First-principles data

[r²SCAN] triclinic Hf2 N2 O1 in #1: calculated band gap = 2.35 eV
[HSE] Na2Te4O9 in P-1: calculated band gap = 4.13 eV
[r2SCANh] Ag24TaP7Se32 in Cm: calculated band gap = 1.50 eV
[r2SCAN+rVV10] Hg4TeSe3 in Pmn21: calculated band gap = 0.00 eV
[r2SCANh] tetragonal Al16 Ge1 Se8 Si7 in #82: calculated band gap = 1.91 eV
[HSE] Mg2PN3 in Cmc21: calculated band gap = 5.09 eV; vs expt.: band gap = 5.3 eV (powder, N K-edge X-ray emission and absorption spectroscopy)
[r²SCAN] tetragonal Gd2 Hg1 S4 in #122: calculated band gap = 1.45 eV
[r²SCAN] trigonal Al2 Fe3 Ge1 in #164: calculated band gap = 0.00 eV